With MACE-MPA-0 (machine-learned potential), we obtain for alpha-quartz SiO2 (P3221) (-1% uniaxial strain along [0001]) a volume per atom of 13 Å³ per atom. Experiment gives unstrained SiO2 (P3221) a volume of 12.58 Å³/atom (298 K, diffraction).